DFT results

Crystal; Space group; Case; Theory; Remark; Result; measured
wurtzite zinc monosulfide; -; under biaxial strain of +2% in the (10-10) plane; GGA-PBE; -; "lattice constant c 6.434 Å; density 3.908 g/cm³; mean distance to the nearest neighbour 2.365 Å; shortest distance from Zn to its first shell of neighbours 2.365 Å; longest distance from Zn to its first shell of neighbours 2.393 Å; strain normal to the (10-10) plane -1.496 %"; "unstrained ZnS (wurtzite 2H, P63mc): density = 4.09 g/cm³ (X-ray density); unstrained ZnS (wurtzite, P63mc): a = 3.82, c = 6.238 Å"
W-Nb compound WNb3; P4/mmm, #123; under biaxial strain of +1.6% in the (100) plane; GGA-PBEsol; -; "lattice constant c 3.289 Å; density 11.22 g/cm³; mean distance to the nearest neighbour 2.777 Å; shortest distance from W to its first shell of neighbours 2.777 Å; longest distance from W to its first shell of neighbours 2.847 Å; strain normal to the (100) plane -2.150 %"; -
LiBeAs (lithium beryllium arsenide); P4/nmm, #129; uniaxial [100] strain of -1%; LDA; -; "lattice constant c 6.083 Å; density 3.697 g/cm³; mean distance to the nearest neighbour 2.389 Å; shortest distance from As to its first shell of neighbours 2.287 Å; longest distance from As to its first shell of neighbours 2.301 Å; mean transverse strain 0.113 %"; "unstrained LiBeAs (P4/nmm): a = 3.749, c = 6.219 Å (X-ray diffraction); unstrained LiBeAs (ZrSiS type, P4/nmm): density = 3.41 g/cm³ (single crystal)"
FeSi2; P4/mmm; +0.75% uniaxial strain along [100]; GGA-PBE; -; "lattice constant c 5.147 Å; density 4.884 g/cm³; mean distance to the nearest neighbour 2.354 Å; shortest distance from Fe to its first shell of neighbours 2.381 Å; longest distance from Fe to its first shell of neighbours 2.381 Å; mean transverse strain -0.140 %"; "unstrained FeSi2 (ferdisilicite, tetragonal, P4/mmm): a = 2.69, c = 5.08 Å; unstrained FeSi2 (tetragonal, P4/mmm): density = 4.74 g/cm³ (298 K)"
W2Hf2SeTe7; P3m1, #156; -; rev-vdW-DF2; doubtful; lattice constant c 28.04 Å; -
MgZn2O3 (magnesium zinc oxide); P3m1, #156; under biaxial strain of -3% in the (10-10) plane; GGA-PBE; -; "lattice constant c 15.27 Å; density 4.698 g/cm³; mean distance to the nearest neighbour 1.980 Å; shortest distance from Zn to its first shell of neighbours 1.984 Å; longest distance from Zn to its first shell of neighbours 2.008 Å; strain normal to the (10-10) plane 3.138 %"; -
manganese monotelluride; P63/mmc, #194; under biaxial strain of -1% in the (0001) plane; GGA-PBEsol; doubtful; "lattice constant c 6.237 Å; longest distance from Mn to its first shell of neighbours 3.119 Å"; unstrained MnTe (NiAs type, P63/mmc): a = 4.12, c = 6.69 Å
NbAs; I41md; -3% biaxial strain in the (100) plane; GGA-PBEsol; -; "lattice constant c 11.24 Å; density 8.387 g/cm³; mean distance to the nearest neighbour 2.576 Å; shortest distance from Nb to its first shell of neighbours 2.561 Å; longest distance from Nb to its first shell of neighbours 2.593 Å; strain normal to the (100) plane 3.062 %"; "unstrained NbAs (I41md): a = 3.449, c = 11.665 Å; unstrained NbAs (tetragonal, I41md): density = 7.93 g/cm³"
GeSi9; I-4m2, #119; uniaxial [100] strain of -0.8%; GGA-PBEsol; -; "lattice constant c 27.30 Å; density 2.674 g/cm³; mean distance to the nearest neighbour 2.353 Å; shortest distance from Ge to its first shell of neighbours 2.380 Å; longest distance from Ge to its first shell of neighbours 2.385 Å; mean transverse strain 0.174 %"; -
KAsCO; R3m, #160; -; GGA-PBEsol; doubtful; lattice constant c 15.80 Å; -
PbSi3C3Sn; P3m1; +3% uniaxial strain along [11-20]; rev-vdW-DF2; doubtful: the cells may differ in a second way, such as a distortion that only some of them made, so their differences needn't come from the stated change; "lattice constant c 28.36 Å; density 5.866 g/cm³; mean transverse strain -0.804 %"; -
La-Ir compound LaIr3; R-3m, #166; uniaxial [1-100] strain of +2%; r²SCAN; -; "lattice constant c 26.53 Å; density 15.89 g/cm³"; unstrained LaIr3 (rhombohedral PuNi3 type, R-3m): a = 5.32, c = 26.34 Å (hexagonal setting, diffraction)
smithsonite (zinc(II) carbonate); -; under biaxial strain of -1.5% in the (10-10) plane; GGA-PBE; -; "lattice constant c 15.02 Å; density 4.346 g/cm³; mean distance to the nearest neighbour 1.456 Å; shortest distance from Zn to its first shell of neighbours 2.103 Å; longest distance from Zn to its first shell of neighbours 2.151 Å; strain normal to the (10-10) plane 1.162 %"; "unstrained ZnCO3 (hexagonal, R-3c): density = 4.4 g/cm³ (293 K); unstrained ZnCO3 (smithsonite, R-3c): a = 4.66, c = 14.99 Å"
lanthanum oxyselenide; P-3m1, #164; under biaxial strain of -0.5% in the (10-10) plane; GGA-PBEsol; -; "lattice constant c 7.058 Å; density 6.456 g/cm³; mean distance to the nearest neighbour 2.523 Å; shortest distance from Se to its first shell of neighbours 3.090 Å; longest distance from Se to its first shell of neighbours 3.099 Å; strain normal to the (10-10) plane 0.450 %"; unstrained La2O2Se (hexagonal La2O3 type, P-3m1): a = 4.07, c = 7.124 Å
Sr2TiSnO6 (strontium titanium tin oxide); P4/mmm, #123; uniaxial [100] strain of +0.5%; GGA-PBEsol; -; "lattice constant c 3.990 Å; density 5.745 g/cm³; mean distance to the nearest neighbour 2.130 Å; shortest distance from Sr to its first shell of neighbours 2.807 Å; longest distance from Sr to its first shell of neighbours 2.825 Å; mean transverse strain -0.127 %"; -
InGaP2 (indium gallium phosphide); P3m1, #156; under biaxial strain of -2.25% in the (10-10) plane; GGA-PBE; -; "lattice constant c 19.47 Å; density 4.466 g/cm³; mean distance to the nearest neighbour 2.412 Å; shortest distance from In to its first shell of neighbours 2.501 Å; longest distance from In to its first shell of neighbours 2.536 Å; strain normal to the (10-10) plane 1.536 %"; -
InAlSb2 (indium aluminum antimonide); P-4m2, #115; -; GGA-PBEsol; doubtful; lattice constant c 6.337 Å; -
Co3SeSn2Te; R3m, #160; under biaxial strain of -4.5% in the (10-10) plane; GGA-PBEsol; -; "lattice constant c 13.48 Å; density 9.137 g/cm³; mean distance to the nearest neighbour 2.360 Å; shortest distance from Te to its first shell of neighbours 2.373 Å; longest distance from Te to its first shell of neighbours 2.379 Å; strain normal to the (10-10) plane 4.428 %"; -
Sr-Ca-Mn-Bi compound SrCaMn2Bi4; P4mm, #99; uniaxial [100] strain of +1.2%; GGA-PBE; not the ground state; "lattice constant c 10.91 Å; density 7.682 g/cm³; mean distance to the nearest neighbour 3.097 Å; shortest distance from Mn to its first shell of neighbours 2.835 Å; longest distance from Mn to its first shell of neighbours 2.847 Å; mean transverse strain -0.428 %"; -
Fe-Co-Ni compound Fe4CoNi3; P4mm, #99; under biaxial strain of -1.2% in the (100) plane; GGA-PBEsol; -; "lattice constant c 14.33 Å; density 8.982 g/cm³; mean distance to the nearest neighbour 2.407 Å; shortest distance from Fe to its first shell of neighbours 2.407 Å; longest distance from Fe to its first shell of neighbours 2.558 Å; strain normal to the (100) plane 0.825 %"; -
wurtzite InSb; P63mc; +3.6% uniaxial strain along [11-20]; GGA-PBE; -; "lattice constant c 7.656 Å; density 5.291 g/cm³; mean distance to the nearest neighbour 2.872 Å; shortest distance from In to its first shell of neighbours 2.872 Å; longest distance from In to its first shell of neighbours 2.903 Å; mean transverse strain -0.953 %"; "InSb (P63mc): a = 4.571, c = 7.522 Å (nanostructure, X-ray diffraction); unstrained InSb (F-43m): density = 5.77 g/cm³ (300 K)"
tungsten mononitride; P63mc, #186; under biaxial strain of +1.2% in the (10-10) plane; GGA-PBEsol; -; "lattice constant c 6.493 Å; density 14.04 g/cm³; mean distance to the nearest neighbour 2.012 Å; shortest distance from N to its first shell of neighbours 2.012 Å; longest distance from N to its first shell of neighbours 2.078 Å; strain normal to the (10-10) plane -1.490 %"; unstrained WN (hexagonal, P-6m2): density = 15940 kg/m³
BiGe2SbTe5; P3m1, #156; -; r²SCAN+rVV10; doubtful: two programs disagree under rev-vdW-DF2; lattice constant c 17.37 Å; -
Sc4InN5 (scandium indium nitride); I4/m, #87; under biaxial strain of -1.6% in the (100) plane; GGA-PBE; -; "lattice constant c 4.476 Å; density 5.225 g/cm³; mean distance to the nearest neighbour 2.201 Å; shortest distance from Sc to its first shell of neighbours 2.176 Å; longest distance from Sc to its first shell of neighbours 2.328 Å; strain normal to the (100) plane 1.089 %"; -